DFT results

orthorhombic Mg3Ir2In (space group Cmmm) | r2SCAN meta-GGA | Ir-site V_zz: 12.7 ×10²¹ V/m² | η_Q(Ir): 0.37 | Ir NQCC (absolute value): 252 MHz | position of the highest-frequency peak in the iridium NQR spectrum: 129 MHz
rhombohedral Sc7IrBr12 (space group R-3), 193Ir Mössbauer spectrum | r²SCAN+rVV10 | quadrupole splitting ΔE_Q of Ir: -1.48 mm/s | Ir-site V_zz: -9.58 ×10²¹ V/m² | η_Q(Ir): 0.00
tetragonal La326 (La3Ni2O6) (space group I4/mmm) | r²SCAN+U | mean Bader basin volume V_Bader of La: 17.8 Å^3 | mean Bader basin volume V_Bader of Ni: 12.0 Å^3 | mean Bader basin volume V_Bader of O: 12.9 Å^3
cubic TiRuIrIn (space group F-43m), free holes | HSE06 + spin-orbit coupling | absolute Seebeck coefficient S(T = 600 K) at doping level N = 1e+18 cm⁻³: 77 μV/K | absolute Seebeck coefficient S(T = 600 K) at doping level N = 1e+19 cm⁻³: 153 μV/K | absolute Seebeck coefficient S(T = 600 K) at doping level N = 1e+20 cm⁻³: 129 μV/K
C15 HfV2 (space group Fd-3m) | revPBE | longitudinal acoustic velocity (v_L): 3.85 km s⁻¹ | transverse sound velocity v_t: 0.891 km s⁻¹ | Debye temperature (Θ_D): 119 K [lab value: Debye temperature 187 K (Laves phase, calorimetric)]
tetragonal HgZnS2 (space group P-4m2), Hg_i defect, growth conditions most conducive to defect formation | r²SCAN with HSE06 band edges (remark: further charges may be stable) | formation energy E_f of the defect with charge +2 for a Fermi level at the top of the valence band: -0.29 eV | formation energy E_f of the defect with charge +1 for a Fermi level at the top of the valence band: 1.22 eV | formation energy E_f of the defect with charge 0 for a Fermi level at the top of the valence band: 2.75 eV
tetragonal W2RhPt (space group P4/mmm) | r2SCAN meta-GGA | W-site V_zz: 4.73 ×10²¹ V/m² | Pt-site V_zz: -10.2 ×10²¹ V/m² | η_Q(Pt): 0.00
tetragonal Mg2NiPd9 (space group P4/mmm) | r2SCAN meta-GGA | spin polarization at E_F: -20 %
rhombohedral K4CdBr6 (space group R-3c) | r²SCAN+rVV10 and r²SCAN | hole Fröhlich parameter α_h: 7.72
monoclinic La2CuSi2 (space group C2/m) | r2SCAN meta-GGA | atomic volume: 23.0 Å³/atom
SrMo6S8 (space group R-3) | r2SCAN meta-GGA | Weiss temperature θ_W: 29 K
rhombohedral antimony telluride, conduction-band electrons | r²SCAN + spin-orbit coupling (remark: The undoped crystal's own electrons and holes change the coefficient by 10 μV/K or more up to 10¹⁸ per cm³ at 300 K, up to 10¹⁹ at 600 K and up to 10²⁰ at 900 K, and the second set's often at heavier doping and lower temperature too. Those values, of which some even have their sign reversed, hang on the gap, and on giving electrons and holes the same relaxation time. r2SCAN usually makes a gap too narrow. HSE06 gives these bands a gap of 0.04 eV) | (PF/τ)_max (600 K): 52 ×10¹⁰ W/(m K² s) | (PF/τ)_max (900 K): 100 ×10¹⁰ W/(m K² s)
monoclinic Ca2PdRuO6 (space group C2/m) | r2SCAN meta-GGA | magnetic ordering (Curie) temperature: 125 K | Weiss temperature θ_W: -38 K
α-germanium telluride | vdW-DF-cx | polycrystalline shear modulus G: 31.5 GPa | E (polycrystalline average): 75.4 GPa | isotropic Poisson's ratio: 0.198 | C11: 102 GPa | C12: 17.4 GPa | C13: 24.9 GPa [lab value: shear modulus 23.4 GPa (ultrasonic pulse-echo time of flight), Young's modulus 50.9 GPa (resonant ultrasound spectroscopy at room temperature), Poisson's ratio 0.27 (resonant ultrasound spectroscopy at room temperature)]
tetragonal Ba5Pd2Au (space group I4/mcm), 197Au Mössbauer spectrum | r2SCAN meta-GGA | quadrupole splitting ΔE_Q of Au: -1.72 mm/s | Au-site V_zz: -16.2 ×10²¹ V/m² | η_Q(Au): 0.00
ScMnSi (space group P-62m) | r²SCAN + spin-orbit coupling | Sc orbital moment for magnetization along [0.44 1 0]: -0.002 Bohr magnetons | Mn orbital moment for magnetization along [0.44 1 0]: 0.014 Bohr magnetons | μ_orb of Sc (spins ∥ c): -0.001 Bohr magnetons | μ_orb of Mn (spins ∥ c): 0.010 Bohr magnetons
orthorhombic La4Au2N (space group Cmce), 197Au Mössbauer spectrum | r2SCAN meta-GGA | quadrupole splitting ΔE_Q of Au: -3.00 mm/s | Au-site V_zz: -25.9 ×10²¹ V/m² | η_Q(Au): 0.76
tetragonal CaScAgAu (space group P4mm) | r2SCAN meta-GGA | Au-site V_zz: -8.48 ×10²¹ V/m² | η_Q(Au): 0.00
cerussite (lead carbonate) (space group Pnma), Cl_O defect, growth environment most conducive to this defect, lattice site 4c (0.1, 0.25, 0.59) | r²SCAN with HSE06 band edges | formation energy E_f of the defect with charge +1 for a Fermi level at the top of the valence band: -0.52 eV
orthorhombic HgCdS2 (space group Pna21) | r²SCAN+rVV10 and r²SCAN | hole polaron effective mass: 1.2 mₑ
rhombohedral Sc2Ru3Zn (space group R-3m) | r²SCAN + spin-orbit coupling | magnetocrystalline anisotropy constant: 0.30 MJ/m³ | magnetocrystalline anisotropy energy: 0.061 meV per magnetic atom
ZnP2 (space group Pna21), electrons | HSE06 + spin-orbit coupling | absolute Seebeck coefficient S(T = 300 K) at doping level N = 1e+20 cm⁻³: -141 μV/K
Zr3Au on InGaP2(110) | r²SCAN with HSE06 band edges (remark: this method failed its lab check) | n-type barrier height: 0.42 eV | p-type barrier height: 1.32 eV
hexagonal YNb3S6 (space group P63/mcm) | r²SCAN + spin-orbit coupling (remark: The undoped crystal's own electrons and holes change the coefficient by 10 μV/K or more up to 10¹⁸ per cm³ at 600 K and up to 10¹⁹ at 900 K, and the second set's often at heavier doping and lower temperature too. Those values hang on the gap, and on giving electrons and holes the same relaxation time. r2SCAN usually makes a gap too narrow. HSE06 gives these bands a gap of 0.85 eV) | thermoelectric power of the undoped crystal at 300 K: -38 μV/K | thermoelectric power of the undoped crystal at 600 K: -36 μV/K | thermoelectric power of the undoped crystal at 900 K: -29 μV/K